* Y$_2$Ni$_{12}$Ge$_7$ in P$\bar{6}$, no spin: r2SCAN+rVV10 volume per atom 13 A^3/atom
* SiSe in Cmc2$_1$: r2SCAN+D4 volume per atom 25 A^3/atom
* LaRhGe in P4/nmm, no spin: r2SCAN+rVV10 volume per atom 22 A^3/atom
* La$_3$O$_3$Se in C2/m: r2SCAN+rVV10 volume per atom 21 A^3/atom
* Ag$_{18}$Bi$_5$GaSe$_{18}$ in P3, no spin: r2SCAN+rVV10 volume per atom 24 A^3/atom
* ordered AgIn$_{0.5}$Ga$_{0.5}$O$_2$ in C2/m: r²SCAN volume per atom 13 A^3/atom
* PtBiSb in P2$_1$3: r²SCAN volume per atom 24 A^3/atom
* NaNb$_2$O$_4$ in Pbcm: r²SCAN volume per atom 13 A^3/atom
* Ni3RuGe2 in Pmc21: r²SCAN volume per atom 12 A^3/atom
* SrAg$_5$In$_7$ in Imm2: r2SCAN+rVV10 volume per atom 22 A^3/atom
* Sn3Ge in P-4m2: r2SCAN+rVV10 volume per atom 32 A^3/atom
* Sb3TeI4Cl3 in P3m1: vdW-DF3-opt2 volume per atom 36 A^3/atom
* ScTaC in P$\bar{3}$m1: r²SCAN volume per atom 15 A^3/atom
* Ta$_4$CoNi in I422: r²SCAN volume per atom 15 A^3/atom
* cubic SrVO$_3$ in Pm$\bar{3}$m: r2SCAN+U volume per atom 11 A^3/atom [experiment: volume = 11.33 Å³/atom (diffraction)]
* CaTi$_4$N$_5$ in I4/m: r²SCAN volume per atom 10 A^3/atom